[hybrid DFT (HSE06)] triclinic Ta4As5P3 (P1, no. 1): ΔH_f = -0.68 eV per atom
[hybrid DFT (HSE06)] hexagonal MgRuAs (P-62m, no. 189): computed energy gap = 0.00 eV
[MS-B86bl] rhombohedral InGaPAs (R3m, no. 160), -3% (0001) biaxial strain: mean atomic volume = 23.7 Å³ per atom
[r2SCAN+D3(BJ)] monoclinic MgNbVO2F8 (Cm, no. 8), uniaxial [100] strain of +2.4% (remark: without LO-TO splitting): highest phonon wavenumber at q = 0 (without LO–TO splitting) = 1122 cm⁻¹
[r2SCAN+SOC] Si7Ge9 (P3m1): computed E_g^dir = 0.505 eV
[DFT (LDA)] trigonal CsLuCdBr6 (P312, no. 149): mean atomic volume = 36.5 Å³ per atom
[HSE06+BSE] tetragonal LiAlO2 (I-42d, no. 122), with the lattice vectors of LiGaO2: E_B of the lowest-lying direct exciton = 1.096 eV, lowest bright exciton energy = 5.711 eV, n(589 nm) with excitonic effects = 1.729; vs lab value: unstrained LiAlO2 (phase not stated): refractive index 1.6038 (at 589 nm, least principal value)
[DFT (r2SCAN)] orthorhombic MoIr5 (Cmmm, no. 65), under 4 GPa pressure (remark: without LO-TO splitting): highest phonon wavenumber at q = 0 (without LO–TO splitting) = 233 cm⁻¹
[DFT-PBEsol] Ba2ZrPtO6 (Fm-3m): ΔH_f = -2.53 eV per atom
[hybrid DFT (HSE06)] Rb2KNbO4 (I-42m): lowest optical phonon frequency at Γ (imaginary shown as negative) = 65.52 cm⁻¹
[DFT (r2SCAN)] Ga5Al3N7As (P3m1): mean atomic volume = 12.2 Å³ per atom
[DFT-PBEsol] tetragonal LaSi2Al2 (I4/mmm, no. 139), with the lattice vectors of LaGa2Al2: out-of-plane (c-axis) ρλ product = 7.697 10⁻¹⁶ Ω m²
[DFT-PBEsol] Y3InO (Pm-3m): ΔH_f = -1.54 eV per atom
[DFT-PBEsol] triclinic MnCo2S4 (P-1, no. 2) (remark: not the ground state): D_calc = 5.382 g/cm^3, mean nearest-neighbour distance = 2.202 angstrom, a-axis length = 5.755 angstrom, cell length b = 5.892 angstrom, c lattice constant = 6.515 angstrom, mean distance d_avg of the 6 nearest atoms from the Co site = 2.251 angstrom
[DFT (r2SCAN)] tetragonal Sr4BaS5 (I4/mmm, no. 139), with the lattice vectors of Sr4PbS5: lowest optical phonon frequency at Γ (imaginary shown as negative) = 47.20 cm⁻¹, average ε_∞ = 4.397, long-wavelength index of refraction (isotropic average) = 2.097, double refraction (n_e − n_o) = -0.004
[r2SCAN+D3(BJ)] TiPt2S3Se3 (Cm), -2.25% biaxial strain in the (001) plane, other dimensions held: lowest optical phonon frequency at Γ (imaginary shown as negative) = 29.35 cm⁻¹
[r2SCAN+rVV10] triclinic MnSnF6 (P-1, no. 2) (remark: not the ground state; doubtful: it relaxed to a cell whose proportions differ from the given one's by over 8%): net magnetization = 0.62 μ_B/atom
[PBEsol+D3] tetragonal Au2CuSbSe4 (I-42m, no. 121) (remark: doubtful: it includes the strain energy of another functional's geometry): ΔH_f = 0.04 eV per atom
[r2SCAN+SOC] rhombohedral Pd5In (R32, no. 155): ΔH_f = -0.33 eV per atom
[r2SCAN-L] delafossite CuInO2 (R-3m, no. 166): mean atomic volume = 13.9 Å³ per atom; vs lab value: volume 13.60 Å³/atom (diffraction)
[DFT (LDA)] monoclinic Mg3Cu2ZnO6 (Pm, no. 6) (remark: doubtful): largest on-site spin moment = 0.001 μ_B
[hybrid DFT (HSE06)] Ta2Si (P-3m1): near-Fermi-level density of states (DOS, window half-width ≈ 0.4 eV) = 0.320 states/eV per atom, maximum zone-centre phonon frequency ω_max of the modelled cell = 439.5 cm⁻¹
[SG4] rhombohedral WV2C2 (R-3m, no. 166): near-Fermi-level density of states (DOS, window half-width ≈ 0.2 eV) = 0.723 states/eV per atom
[DFT (r2SCAN)] orthorhombic TaP2 (Immm, no. 71) (remark: doubtful): electron-phonon mass enhancement parameter λ = 0.144, electron mean free path at 300 K = 16.66 nm
[vdW-DF2] rhombohedral TlScF6 (R-3, no. 148), uniaxial [0001] strain of +3.6%: mean atomic volume = 15.3 Å³ per atom
[DFT-PBEsol] orthorhombic Ca2Pd4SiGeBi2 (Amm2, no. 38): mean atomic volume = 21.0 Å³ per atom
[MS-PBEl] TiNi2Al3 (P4/mmm), on the lattice of CoNi2Al3: near-Fermi-level density of states (DOS, window half-width ≈ 0.2 eV) = 0.434 states/eV per atom
[MACE-MPA-0 (machine-learned potential)] rhombohedral Ga3Al2P4N (R3m, no. 160): ΔH_f = -0.40 eV per atom
[DFT (r2SCAN)] tetragonal K3NaSe2 (P-4m2, no. 115): ΔH_f = -1.25 eV per atom
[DFT-PBEsol] hexagonal Pd5Ga (P-62m, no. 189): bulk modulus = 194 GPa
[hybrid DFT (HSE06)] trigonal NaIrTe2 (P-3m1, no. 164): ΔH_f = -0.68 eV per atom
[DFT-PBEsol] K6F4BrCl (C2/m): Voigt–Reuss–Hill shear modulus = 11.04 GPa, Hill-averaged Young's modulus = 28.46 GPa, maximum zone-centre phonon frequency ω_max of the modelled cell = 234.9 cm⁻¹, mixing energy relative to K3F2Br and K3F2Cl in the Immm structure = 1.707 meV per atom, polycrystalline Poisson's ratio ν (Hill average) = 0.289, speed of sound (longitudinal, polycrystalline) = 3.909 km s⁻¹